DFT results

B3LYP predicts that BaCu2O2 in I41/amd (at 9 GPa) has a calculated smallest direct gap of 3.271 eV.
r²SCAN50 predicts that BaO₃Sr₂ in P3̄m1, trigonal has a calculated smallest direct gap of 7.241 eV.
DSH gives AgIO₂Sr₂ in R3̄m, rhombohedral a calculated smallest direct gap of 4.664 eV.
PBE0+SOC gives lithium indium telluride (LiInTe₂) in P3̄m1, trigonal (under 2 GPa) a calculated smallest direct gap of 2.162 eV. In the lab, LiInTe2 (chalcopyrite, I-42d) at ambient pressure shows a band gap of 1.46 eV.
DD-r²SCANH gives Br₃HgLi in C2/m, monoclinic a calculated smallest direct gap of 4.069 eV.
HSE12 gives BaSrGe in F-43m (on the lattice of BaSrSi) a calculated smallest direct gap of 0.707 eV.
GGA-PBEsol gives NiAs-type magnesium telluride in P6₃/mmc, hexagonal (under biaxial strain of +1% in the (0001) plane) a calculated smallest direct gap of 1.718 eV. As measured, unstrained MgTe (F-43m) has a band gap of 3.5 eV (quoted in the Experimental column of Table 1).
GGA-PBEsol predicts that cubic CaF₆Hf has a calculated smallest direct gap of 7.537 eV.